First-principles data

Calculations on tetragonal In₂CaSb (P4/mmm) (at p = 1.5 GPa) with HSE06 hybrid DFT yield a computed energy band gap of 0.00 eV.

With PET-MAD-S 1.6 (machine-learned potential), we obtain for Nb2MoAl (Pm-3m) a shear modulus (VRH average) of 57.70 GPa, a VRH Young's modulus of 154.3 GPa, a maximum zone-centre phonon frequency ω_max of the modelled cell of 312.6 1/cm, an energy relative to the Fm3̄m ordering of -2.456 meV per atom, a Hill-averaged Poisson ratio of 0.337 and an aggregate compressional wave velocity VP of 5.542 km s⁻¹.

Calculations on LiCu2AgZrSe4 (P-42m) with r2SCAN meta-GGA yield an average volume per atom of 23.1 Å³ per atom.

With RPA@r2SCAN, we obtain for rock salt zinc monoselenide a relative total energy (R3̄m phase taken as zero) of 160.2 meV per atom.

Calculations on cubic Zn₂CuRu (Fm3̄m) with rMS-RPBEl yield a DOS within ~0.4 eV of EF of 0.463 states/eV per atom.

With AM05, we obtain for trigonal Co₂ZrSb₂ (P3̄m1) (at p = 3 GPa) a DOS within ~0.2 eV of EF of 0.807 states/eV per atom.

With rVV10, we obtain for ScOI (C2/m) an average volume per atom of 22.7 Å³ per atom.

With r2SCAN meta-GGA, we obtain for CrMn2Ir (Fm-3m) (remark: doubtful: the run may have ended in a false, metastable or unconverged electronic or spin state) an E_form of 0.09 eV/atom.

With DFT (PBEsol), we obtain for tetragonal ZnPd₂Fe (I4/mmm) (up-up-down-down antiferromagnetic order) a magnetic moment of 0.00 Bohr magnetons per atom.

Calculations on orthorhombic BiSn₂Pd₄Sb (F222) with r2SCAN meta-GGA yield a DOS within ~0.2 eV of EF of 0.462 states/eV per atom.

With r2SCAN meta-GGA, we obtain for orthorhombic Ga₂FeHf (Cmcm) an E_form of -0.31 eV/atom.

In the lab, SrRuO3 (perovskite, Pnma) at ambient pressure shows an ordered moment of 1.4 μB (for Ru, neutron diffraction). Calculations on tetragonal monostrontium ruthenate (SrRuO₃) (I4/mcm) (at p = 4.5 GPa) with DFT (PBEsol) yield a DOS within ~0.2 eV of EF of 0.553 states/eV per atom, a spin polarization around the Fermi energy of -18.52 % and a maximum local spin moment of 0.811 Bohr magnetons.

Calculations on orthorhombic Sr₂Ba₂NaB₃N₆ (Fmmm) (keeping the NaSr₂Pb₂B₃N₆ lattice) with HSE06 hybrid DFT yield a ⟨dNN⟩ of 1.801 Å and a mean distance between the barium site and the 6 closest atoms of 2.794 Å.

With HISS, we obtain for rhombohedral Al₄CuScGe₂ (R3̄m) a computed energy band gap of 0.00 eV.

Calculations on monoclinic calcium metavanadate (CaV₂O₆) (C2/m) ((001) biaxial strain, ε = +1.2%) with HSE06 hybrid DFT yield a computed energy band gap of 4.53 eV.

With MEAM (force field), we obtain for cubic FeMn₃Co₄ (Im3̄m) a shear modulus (VRH average) of 46.73 GPa, a VRH Young's modulus of 129.5 GPa, a Hill-averaged Poisson ratio of 0.385, an aggregate compressional wave velocity VP of 5.498 km s⁻¹, a shear sound speed (polycrystalline) of 2.377 km s⁻¹ and a Debye temperature from elastic constants of 354.7 K.

With DFT (PBEsol), we obtain for orthorhombic AuPt₂Ni₂Sc (Imm2) ((001) biaxial strain, ε = +2.4%) (remark: doubtful) a strain energy of 14.28 meV per atom.

With DFT (PBEsol), we obtain for monoclinic BiCuO₂ (P2₁/m) ((001) biaxial strain, ε = -1.5%) a strain energy of 2.295 meV per atom and a mean in-plane normal stress in the tension-positive convention of -1.359 GPa.

Calculations on tetragonal ZnFe₂Ti (P4/mmm) with r2SCAN+rVV10 (remark: doubtful) yield a magnetic moment of 0.77 Bohr magnetons per atom.

With MACE-MPA-0 (machine-learned potential), we obtain for GeCO4 (I-4) an average volume per atom of 11.8 Å³ per atom.

Calculations on orthorhombic Ti₂SSe₃ (Pmm2) with HSE06 hybrid DFT (remark: doubtful: it includes the strain energy of another functional's geometry) yield an E_form of -1.18 eV/atom.

With SCAN+rVV10, we obtain for hexagonal SrKSb (P6₃/mmc) an average volume per atom of 34.8 Å³ per atom.

With HSE06 hybrid DFT, we obtain for tetragonal Zn₂Au₂Sr (P4/nmm) a K0 of 66 GPa.

Calculations on hexagonal AlB₂P₃ (P6₃mc) with MS-B86bl yield an average volume per atom of 14.5 Å³ per atom.

With AM05, we obtain for tetragonal MoBa₂O₅ (I4mm) an average volume per atom of 18.1 Å³ per atom.

With MVS, we obtain for Rb2GeBr3Cl2I (Cm) a computed direct band gap of 1.226 eV.

Calculations on Ga4Se3S2 (C2/m) with r2SCAN meta-GGA yield a DOS within ~0.2 eV of EF of 0.188 states/eV per atom.

In the lab, unstrained PbO2 (P42/mnm) shows a volume of 13.88 Å³/atom (diffraction). With DFT-LDA, we obtain for pyrite-type plumbic oxide (under uniaxial strain of +2% in the [111] direction) an average volume per atom of 12.7 Å³ per atom.

With HSE06 hybrid DFT, we obtain for Na2MgZrSeS3 (Pm) (remark: doubtful: it includes the strain energy of another functional's geometry) an E_form of -1.54 eV/atom.

With MACE-MPA-0 (machine-learned potential), we obtain for Cu3SbS4 (P-43m) an aggregate compressional wave velocity VP of 4.391 km s⁻¹, a shear sound speed (polycrystalline) of 2.005 km s⁻¹ and a Debye temperature from elastic constants of 248.1 K.

With DFT (PBEsol), we obtain for rhombohedral Pb₃SeO₆ (R3̄) a K0 of 91 GPa.

With DFT (PBEsol), we obtain for tetragonal lithium orthophosphate (Li₃PO₄) (I4̄2m) a shear modulus (VRH average) of 44.22 GPa, a VRH Young's modulus of 111.5 GPa, an elastic constant C11 of 122.0 GPa, an elastic constant C12 of 47.75 GPa and an elastic constant C13 of 62.65 GPa.